Computed values

MS2 gives ScLuO₃ [P3m1, trigonal] (-3% uniaxial strain along [1-100]) a theoretical lowest direct band-gap energy E_dir of 4.282 eV.
r2SCAN gives 4H-SiC (+3.6% biaxial strain in the (0001) plane, other dimensions held) a theoretical lowest direct band-gap energy E_dir of 3.645 eV. In the lab, unstrained SiC (3C, F-43m) shows a smallest direct gap of 6.0 eV (298 K).
r2SCAN gives MgTi₄O₈ [R3̄m, rhombohedral] (+0.8% biaxial strain in the (0001) plane) an atomic volume of 11.4 Å³ per atom.
PBE predicts that Mn3Ni3Sn2 [Pm] (-1.2% uniaxial strain along [100]) has a net magnetization of 0.55 μ_B/atom. In the lab, unstrained Ni1.5Mn1.5Sn (alloy, Fm-3m) shows a saturation moment per atom of 1 μB (3 K, SQUID M(H) extrapolated from 7 T to zero field).
HSEsol predicts that ScInN2 [P3m1] has a theoretical electronic band gap of 2.45 eV.
GW (G0W0 from PBE) gives RuSe2 [Pa-3] (remark: doubtful: the gap is so narrow that the bands may be crossed or inverted) a theoretical electronic band gap of 0.08 eV. In the lab, RuSe2 (Pa-3) shows a band gap of 0.9 eV.
PET-OMat-S (machine-learned potential) predicts that Ni₂Pd₄Ge₂Si [Pm, monoclinic] has an isotropic shear modulus μ (Hill approximation) of 40.77 GPa and an aggregate Young's modulus Y (VRH) of 111.9 GPa.
PBE predicts that Heusler LiAg2Sn [Fm-3m] has a B0 of 60 GPa.
mBJ predicts that Y₅LuTa₂O₁₄ [C2/m, monoclinic] (remark: doubtful) has an average electron effective mass of 2.04 m₀.
MACE-MPA-0 (machine-learned potential) gives CaCdCo₂Al₈ [Cmmm, orthorhombic] a lowest optical phonon frequency at Γ (imaginary shown as negative) of 41.04 1/cm.
LDA predicts that Cr₂Cu₂C [P4/mmm, tetragonal] (remark: not the ground state; doubtful) has a theoretical electronic band gap of 0.00 eV.
PBEsol gives Si₃N₂O₃ [Cmc2₁, orthorhombic] (on the lattice of Ge3N2O3) a mean nearest-neighbour (NN) spacing of 1.758 Å and an avg. 1NN shell distance (Si site) of 1.869 Å.
PBEsol gives thiospinel Co₃S₄ (+1.5% biaxial strain in the (001) plane) a lowest optical phonon frequency at Γ (imaginary shown as negative) of 99.75 1/cm.
PBEsol predicts that Sc₂GeSb₂Se₇ [P3̄m1, trigonal] has a theoretical lowest direct band-gap energy E_dir of 0.402 eV.
MACE-MPA-0 (machine-learned potential) gives ordered CdS₀.₅Se₀.₅ [P3m1, trigonal] (-1.5% biaxial strain in the (11-20) plane) a strain-induced change in total energy of 2.464 meV atom⁻¹ and a direction-averaged in-plane stress σip (positive for tension) of -0.910 GPa.
MS2 predicts that InAuO [P4/mmm, tetragonal] has a DOS within ~0.2 eV of EF of 0.345 states/eV per atom.
revPBE gives a sheet of GeBiSbTe₄ (+0.5% biaxial strain in its plane) (remark: doubtful) an EA of 4.96 eV.
PBEsol gives Ge3ZrO8 [Cmmm] a ΔHf of -1.70 eV per atom.
PBEsol predicts that tetragonal PbTiO3 [P4mm] has a theoretical lowest direct band-gap energy E_dir of 2.360 eV.
r2SCAN gives ThGa₂ [I4₁/amd, tetragonal] (-0.8% biaxial strain in the (001) plane) an atomic volume of 22.0 Å³ per atom. Measurements on unstrained ThGa2 (I41/amd) find a volume of 21.95 Å³/atom (diffraction).
r2SCAN predicts that TaVO₅ [Pm, monoclinic] (remark: doubtful) has an average electron effective mass of 1.39 m₀.
PBE predicts that ordered Mg₀.₂Zn₀.₈S [R3m, rhombohedral] has a Debye temperature from elastic wave velocities of 344.9 K.
PBEsol predicts that ordered HgTe₀.₅S₀.₅ [R3̄m, rhombohedral] has a DOS within ~0.2 eV of EF of 0.527 states/eV per atom and a Fermi velocity averaged over the Fermi surface of 6.023 10⁵ m/s.
PET-OMat-S (machine-learned potential) predicts that Heusler MnNi₂Si has a ΔHf of -0.38 eV per atom.